DFT results

Ba₄SbCl₅ (space group Immm); HSE; theoretical E_g: 1.97 eV
MgSr₅ (space group P4/mmm); HSE (remark: doubtful: it includes the strain energy of another functional's geometry); formation energy: -0.01 eV atom⁻¹
AuRb₄I₃ (space group Cmmm); LDA; theoretical lowest direct band-gap energy E_dir: 3.267 eV
ZrHfCa₂P₄ (space group P2/m); LAK; average DOS within approximately ±0.4 eV of the Fermi level: 0.096 states/eV per atom
Al5As3O3 (space group Pmm2); GGA-PBEsol; formation energy: -1.35 eV atom⁻¹
ordered Hf₀.₅Zr₀.₅Ge (space group R3̄m); BEEF-vdW; formation energy: -0.61 eV atom⁻¹
N (space group C2/c), uniaxially strained by +1% along [001]; PET-OMAD-S+D3(BJ) (machine-learned potential) (remark: doubtful: it relaxed to a cell whose proportions differ from the given one's by over 8%); strain energy per atom: 0.056 meV atom⁻¹; stress along the uniaxial loading direction (positive for tension): 0.048 GPa
t-HfO₂, 5 GPa; r²SCAN; volume strain ε_V: -2.328 %
Ag2ZnSnTe4 (space group I-4), +2.25% biaxial strain in the (001) plane, other dimensions held; HSE; theoretical E_g: 0.82 eV
Zr₄S₂Se₅Te (space group P3m1), cell parameters taken from Sn₄S₂Se₅Te; r2SCAN+rVV10; average DOS within approximately ±0.4 eV of the Fermi level: 0.201 states/eV per atom
Au₄YMg (space group F4̄3m); HSE; formation energy: -0.53 eV atom⁻¹
Zr₃HfCN₃ (space group Pm3̄m); r²SCAN; Poisson's ratio from the Hill-averaged bulk and shear moduli: 0.233; longitudinal sound velocity v_l (polycrystalline): 7.536 km/s; polycrystalline transverse sound velocity: 4.447 km/s; Debye temperature from elastic constants: 638.0 K
Cu₂TlCsBr₃Cl (space group P1), biaxially strained by -1.2% in the (001) plane; PET-MAD-S 1.6+D3(BJ) (machine-learned potential); volume: 31.9 A^3/atom
PbSnHg₂P₄ (space group I4̄); vdW-DF-C09; volume: 26.1 A^3/atom
PtSnTiSe₆ (space group P3m1), biaxially strained by +1.2% in the (0001) plane; r2SCAN+D3(BJ) (remark: without LO-TO splitting); highest Γ-point phonon frequency: 270 cm-1
wurtzite BP, biaxially strained by +1.5% in the (101̄0) plane; GFN1-xTB (tight binding); volume: 12.3 A^3/atom [measured: unstrained BP (F-43m): volume = 11.68 Å³/atom (diffraction)]
ZnVBr₄ (space group C2/m); r2SCAN+D3(BJ) (remark: not the ground state); minimum optical phonon frequency ω_min at the Γ point (imaginary modes negative): 74.91 cm-1
ZrSSe (space group Pnma); GFN1-xTB (tight binding) (remark: doubtful: it relaxed to a cell whose proportions differ from the given one's by over 8%); volume: 21.7 A^3/atom
Sn₂ZrS₄Se₂ (space group Cm); HSE; theoretical E_g: 1.13 eV
V₃P (space group Pm3̄n); PET-MAD-S 1.6 (machine-learned potential) (remark: without LO-TO splitting); highest Γ-point phonon frequency: 330 cm-1
AuFePd₂ (space group P4/mmm); PET-OMat-S (machine-learned potential); shear modulus (VRH average): 44.11 GPa; Hill-averaged Young's modulus: 119.9 GPa; elastic stiffness c11: 200.3 GPa; elastic stiffness c12: 90.48 GPa; elastic stiffness c13: 128.0 GPa; elastic stiffness c33: 181.3 GPa
AgW₄ (space group I4/mmm); r²SCAN; lattice parameter a: 3.243 Å; c-axis length: 15.45 Å; crystal density: 17.24 g cm⁻³; mean nearest-neighbour distance: 2.705 Å
ReLiO₄ (space group I4̄); GGA-PBEsol (remark: doubtful); average electron effective mass: 3.54 m_0
Al₂ZnSe₂S₂ (space group P2); GGA-PBEsol (remark: doubtful); hole effective mass m_h* harmonically averaged over directions: 0.537 m_0